Computed values

PBE+D3(BJ) predicts that trigonal Mg4H2O5 (P-3m1, no. 164) (uniaxial [1-100] strain of +0.5%) has a calculated smallest direct gap of 4.405 eV.
rev-vdW-DF2 predicts that monoclinic Ge3Si (C2/m, no. 12) ((100)-plane biaxial strain: +1.6%) has a lowest optical phonon at the zone centre (negative if imaginary) of 81.28 cm⁻¹.
PBE predicts that cubic ZnTe (zinc telluride) (F-43m, no. 216) ((001)-plane biaxial strain: -1.5%) (remark: without LO-TO splitting) has a highest zone-center phonon of 177 cm⁻¹. Experiment gives unstrained ZnTe (zinc blende, F-43m) a highest zone-centre phonon of 177 cm⁻¹ (single crystal, 300 K, off-resonance Raman).
PET-MAD-S 1.6 (machine-learned potential) predicts that rock-salt InN (Fm-3m) (on the lattice of HfN) has a longitudinal speed of sound in a polycrystal of 7.078 km/s, a transverse speed of sound in a polycrystal of 3.873 km/s and an elastic Debye temperature of 567.6 K. As measured, unstrained InN (P63mc) has a Debye temperature of 660 K (calorimetric, fit over narrow temperature range, heat capacity Debye fit).
r²SCAN predicts that monoclinic Pb3SSe2 (C2/m, no. 12) ((001)-plane biaxial strain: +3.6%) has a lattice constant a of 7.750 Å, a lattice constant b of 13.43 Å, a lattice constant c of 4.263 Å, a density of 7.627 g/cm³, a mean distance to the nearest neighbour of 3.063 Å and a shortest distance from Se to its first shell of neighbours of 3.096 Å.
PBE gives orthorhombic Ti2SiGe (Pmmm, no. 47) ((001)-plane biaxial strain: -1%) a density of states within about 0.2 eV of the Fermi level of 0.590 states/eV per atom.
r2SCAN+rVV10 gives 1T-titanium diselenide ((0001)-plane biaxial strain: -1.6%) a volume of 21.6 Å³ per atom. Measurements on unstrained TiSe2 (P-3m1) find a volume of 21.80 Å³/atom (diffraction).
PBEsol predicts that LaBi3 (Pm-3m) (remark: doubtful) has a mean Fermi velocity of 8.153 10⁵ m/s.